Simulation summary

- I<sub>2</sub>La<sub>2</sub>Os in No. 166: vdW-DF3-opt2 volume 34 Å³ per atom
- MoO<sub>6</sub>Rb<sub>2</sub>Se in No. 62: DFT-r2SCAN volume 17 Å³ per atom; vs observed: volume 17.39 Å³/atom (diffraction)
- F<sub>5</sub>K<sub>5</sub>O<sub>6</sub>Ti<sub>3</sub> in No. 4: r2SCAN+rVV10 volume 14 Å³ per atom
- GeO<sub>2</sub> in No. 141: DFT-r2SCAN volume 10 Å³ per atom; vs observed: GeO2 (P42/mnm): volume 9.26 Å³/atom (diffraction)
- Ni<sub>3</sub>O<sub>6</sub>Te in No. 146: DFT-r2SCAN volume 10 Å³ per atom; vs observed: volume 10.37 Å³/atom (292 K, diffraction)
- HoLa<sub>3</sub>O<sub>4</sub>Te<sub>2</sub> in No. 99: DFT-r2SCAN volume 22 Å³ per atom
- AlB<sub>4</sub>Mg in No. 191: DFT-r2SCAN volume 9 Å³ per atom
- Cl<sub>2</sub>CsISn in No. 26: r2SCAN+rVV10 volume 38 Å³ per atom